Computed values

CaAl2S4 (No. 82)
functional: r2SCAN meta-GGA
mass per unit volume: 2.28 g/cm3
decomposition energy ΔE_d (compound minus competing phases): 49 meV per atom
cohesive energy per atom: 4.60 eV/atom

Li2IrPd (No. 187)
functional: r2SCAN meta-GGA
average volume per atom: 13.4 Å³/atom

LaCuP2 (No. 139)
functional: r2SCAN+rVV10
mass per unit volume: 5.86 g/cm3
decomposition energy ΔE_d (compound minus competing phases): 37 meV per atom
cohesive energy per atom: 4.87 eV/atom
Fermi-level density of states: 0.22 per eV per atom

Sr2GaNbO6 (R-3)
functional: r2SCAN+rVV10, averaged at 300 K
average effective mass of holes: 2.07 m_e

LaNbO4 (No. 141)
functional: DFT (PBEsol)
E_form: -3.13 eV/atom

Li2BaSnSe4 (No. 121)
functional: GW (G₀W₀@r2SCAN)
computed energy band gap: 3.30 eV
measured: band gap 2.18 eV (powder)

Sr4InGe3 (No. 44)
functional: r2SCAN meta-GGA
line resistivity at 8 nm linewidth and 300 K (square cross-section, r2SCAN): 32.1 μΩ cm

Li2Be2SbAs (P-4m2)
functional: r2SCAN meta-GGA
E_form: -0.40 eV/atom

BiI2Cl (No. 44)
functional: r2SCAN meta-GGA
E_form: -0.71 eV/atom

TiPd5 (Cmmm)
functional: r2SCAN meta-GGA
mass per unit volume: 10.81 g/cm3
decomposition energy ΔE_d (compound minus competing phases): -14 meV per atom
cohesive energy per atom: 4.69 eV/atom
Fermi-level density of states: 0.47 per eV per atom

InAsF6 (No. 148), gap: G0W0
functional: the Bethe-Salpeter equation (on r2SCAN's bands, from G0W0's gap)
computed excitation energy of the lowest bright exciton (using the G0W0 quasiparticle gap): 6.17 eV

K3(PF6)2I (No. 167)
functional: r2SCAN+rVV10
E_form: -2.89 eV/atom

ordered La3In0.5Ga0.5 (No. 6)
functional: r2SCAN+rVV10
net magnetization: 0.00 Bohr magnetons per atom

Ge2Cl (P-3m1)
functional: r2SCAN+D4
energy per unit area required to peel a layer from the bulk: 8.8 meV/Å²

Ni3PdN (No. 221)
functional: r2SCAN meta-GGA
mass per unit volume: 9.22 g/cm3
decomposition energy ΔE_d (compound minus competing phases): -5 meV per atom
cohesive energy per atom: 4.58 eV/atom
Fermi-level density of states: 1.19 per eV per atom

MgHfH4 (No. 166)
functional: r2SCAN meta-GGA
smallest principal plasma frequency: 1.39 eV
plasma frequency maximized over polarization directions: 5.38 eV
rms Fermi velocity: 7.58 10⁵ m/s
resistivity × mean free path (ρλ): 18.8 10⁻¹⁶ Ω m²
ρλ along the best axis: 12.9 10⁻¹⁶ Ω m²
ρ × λ (worst-case axis): 199.7 10⁻¹⁶ Ω m²

Cs2AgIrF6 (No. 225)
functional: the Bethe-Salpeter equation (on r2SCAN's bands)
lowest singlet exciton binding energy from the Bethe–Salpeter equation: 2.688 eV
energy of the lowest singlet exciton relative to the lowest triplet: 539.7 meV

CaCd2Sb2 (No. 164)
functional: r2SCAN+rVV10
wavenumber of the softest optical phonon: 49 1/cm
highest phonon frequency at Γ with the non-analytical term correction: 194 1/cm
frequency of Ca vibrating in phase with its periodic images: 150 1/cm

Mg3NiPt2Sn3 (No. 44)
functional: r2SCAN meta-GGA
integrated solar absorptance A_sol of an optically flat surface: 27 %
plasmonic quality factor −ε_1/ε_2 at 633 nm: 1.32
R at 633 nm: 70 %
visible light transmittance of a film 10 nm thick: 48 %
reflectance difference between polarizations at 633 nm: 2 points
⟨ε_2^inter⟩ (λ = 800–2500 nm): 24.5

Na3Cu3O2S (R-3m)
functional: r2SCAN meta-GGA
computed minimum direct band gap: 1.37 eV

InSb2Te (No. 166), wavelength: 532, thickness: 10
functional: DFT (PBE)
minimum plasma frequency over polarization directions: 8.04 eV
width of the transparency window above the lowest plasmon: 0.00 eV
R at 532 nm: 91 %
plasmonic quality factor −ε_1/ε_2 at 532 nm: 4.21
CIE L*: 97
a* (CIE 1976 L*a*b*): 1

RhIrBeSi (No. 216)
functional: DFT (PBEsol)
E_form: -0.79 eV/atom

Na8Ga26N25 (No. 156), wavelength: 633, thickness: 10
functional: r2SCAN meta-GGA
a* (CIE 1976 L*a*b*): 10
b* (yellowness/blueness): -14
C*_ab: 17
integrated solar absorptance A_sol of an optically flat surface: 61 %
visible light transmittance of a film 10 nm thick: 91 %
photon-energy span of the hyperbolic band: 0.18 eV

DyPt3Ga2 (No. 194)
functional: r2SCAN meta-GGA
E_form: -1.04 eV/atom